Simulation summary

According to DD-RSH-CAM, β-AlNaO2 has a computed energy gap of 8.49 eV. At the HSE06 level, TaSr2N3 (C2/c) shows a computed energy gap of 3.51 eV. At the HSE06, as a correction to r²SCAN level, the AlScO3 perovskite(100) surface shows a HSE06 ionization potential of 7.79 eV and an electron affinity χ calculated with HSE06 of 1.22 eV. According to r²SCAN, InZnBa (C2/m) has a volumetric mass density of 5.95 g/cm3, a decomposition energy (negative if stable) of 54 meV atom⁻¹, an atomization energy per atom of 2.38 eV per atom and a N(E_F) of 0.79 per eV per atom. At the r²SCAN level, the Ni2TbGe2(105) surface (I4/mmm) (non-spin-polarized) shows a surface energy γ of 1.37 J/m². At the r²SCAN level, TaMn2B4 (Immm) shows a volumetric mass density of 8.99 g/cm3, a decomposition energy (negative if stable) of -13 meV atom⁻¹, an atomization energy per atom of 6.20 eV per atom and a N(E_F) of 0.24 per eV per atom. According to r²SCAN (on a learned potential's structures, which DFT didn't relax again where its forces were small, with any size correction from that potential's own relaxations), NaSr3TaO6 (R-3c) has an E_m (Cu_i, lowest-barrier path) of 0.818 eV. According to r²SCAN, an interstitial carbon atom (C_i) in Pt5Mg (Cmmm) has a binding energy E_b of one inserted C atom of -1.96 eV, a ΔV on adding one C atom of 10.5 Å^3 and a M_tot(host cell + one C atom) − M_tot(host cell) of 0.00 μ_B. At the the RPA on formation and cohesion (on r²SCAN's orbitals) level, MoZrN (P4/nmm) shows an atomisation energy per atom within the random phase approximation (RPA) of 6.88 eV per atom. According to r²SCANh, B1 ScN has a computed direct band gap of 1.94 eV and a volumetric mass density of 4.32 g/cm3. Experimentally, it has a smallest direct gap of 2.1 eV (rock-salt) and a density of 4.21 g/cm³ (cubic, theoretical density). According to r²SCAN, for its lowest face, Ti5CN4 (R-3m) has an E_surf of 1.56 J/m² and a WF of 2.99 eV. According to r²SCAN+rVV10, the Te4O9(0001) surface (R-3) has a surface energy γ of 0.27 J/m². According to GGA-PBEsol, PbSi7 (P-43m) has a bulk modulus B of 80 GPa. According to HSE06, ordered SiTe0.25S0.75 (P-1) has a computed direct band gap of 0.65 eV. At the r²SCAN level, CuTh2 (I4/mcm) shows a mean atomic volume of 25.5 Å³/atom. In experiments on CuTh2 (I4/mcm), the volume is 26.00 Å³/atom (diffraction). According to r²SCAN+rVV10, RuK2ONCl5 (Pnma) has a bulk modulus B of 20 GPa. At the r²SCAN+rVV10 level, the YSbSe3(001) surface (P21/m) shows a surface energy γ of 0.14 J/m². According to r²SCAN, the L12 Au3Ag(110) surface has a work function Φ of 4.83 eV. At the r²SCAN+U level, CoNa3O3 (P-1) shows a formation energy from the elements of -1.50 eV per atom. At the r²SCAN level, Rh6NbMg5 (P-3m1) shows a formation energy from the elements of -0.57 eV per atom. According to r²SCAN+rVV10, ZrB (R-3m) has a mean atomic volume of 13.8 Å³/atom. At the r²SCAN level, the Pt4Rh4V(301) surface (I4/mmm) shows a surface energy γ of 2.14 J/m². At the r²SCAN level, MgTaPt6 (Fm-3m) shows a volumetric mass density of 18.63 g/cm3, a decomposition energy (negative if stable) of 15 meV atom⁻¹, an atomization energy per atom of 6.22 eV per atom and a N(E_F) of 0.37 per eV per atom. According to r²SCAN, the γ-Ca2SiO4(101) surface has a surface energy γ of 1.22 J/m².